Crystal & Symmetry & System & Theory & Remark & Highest-frequency Γ mode without LO–TO splitting [cm^-1] & experimental value \\
\hline
scheelite-type calcium tungsten oxide & - & - & PET-MAD-S 1.6 (machine-learned potential) & without LO-TO splitting & 934 & highest zone-centre phonon 910 cm⁻¹ (spontaneous Raman) \\
GaAl4P5 & I-4 & -0.5% biaxial strain in the (110) plane & DFT-PBEsol & without LO-TO splitting & 440 & - \\
Pb$_2$Fe$_2$OS$_2$F$_2$ & I4/mmm & - & PET-OMat-S (machine-learned potential) & without LO-TO splitting & 519 & - \\
Hf2ZrSe2Te4 & P3m1 & +0.8% uniaxial strain along [11-20] & rVV10 & without LO-TO splitting & 220 & - \\